Computed values

With r2SCAN meta-GGA, we obtain for Hf2NbMn3 (P21/m) (wavelength: 633, thickness: 10) a yellowness b* of -1, a chroma C* of 1, a share of sunlight that a flat surface absorbs of 42 %, a transmittance of daylight through a film 10 nm thick of 17 %, a width of the hyperbolic range of photon energy of 0.00 eV and a contrast of the reflectance between polarisations at 633 nm of 3 points.

Calculations on HfO$_{5}$Te (C2/c) with r2SCAN meta-GGA yield a shear modulus of 114 GPa and a Young's modulus of 290 GPa.

With r2SCAN+U+rVV10, we obtain for triclinic NiO$_{6}$V$_{2}$ a volume of 11 Å³/atom. Experimentally, NiO6V2 (P-1) has a volume of 10.88 Å³/atom (diffraction).

Calculations on the La$_{3}$OY (110) surface (Pm$\bar{3}$m) with r2SCAN+rVV10 (remark: perhaps lowered by a distortion) yield a surface energy of 1.1 J/m2.

Calculations on AgSb$_{3}$ (R$\bar{3}$m) with the Boltzmann equation for a metal (r2SCAN, scaled by Ziman's formula, with PBEsol's spin-orbit correction) yield a phonon-limited resistivity at 77 K by Ziman's formula of 5.52 μΩ cm.

With r2SCAN meta-GGA, we obtain for BaRh$_{2}$Zn$_{3}$ (P6/mmm) a density of 7.91 g/cm³, an energy above competing phases of 40 meV/atom, a cohesive energy of 3.28 eV/atom and a states at Fermi level of 0.25 per eV per atom.

Calculations on AuCo$_{3}$Sb$_{12}$ (R$\bar{3}$) with DFT-LDA yield a magnetic moment of 0.0 μB/atom.

With r2SCAN meta-GGA, we obtain for GeHfO$_{4}$ (I4$_{1}$/a) a static dielectric constant of 16.